## VGeP [P4/nmm]
DFT-r2SCAN results
remark: without LO-TO splitting
highest optical phonon frequency at Γ: 409 1/cm

## double perovskite tricalcium tungstate, shear strain of +0.75% between the [100] and [010] directions
DFT-HSE06 results
calculated VBM–CBM gap: 4.70 eV
observed: unstrained Ca3WO6 (P21/c): band gap = 3.6 eV (powder, diffuse reflectance)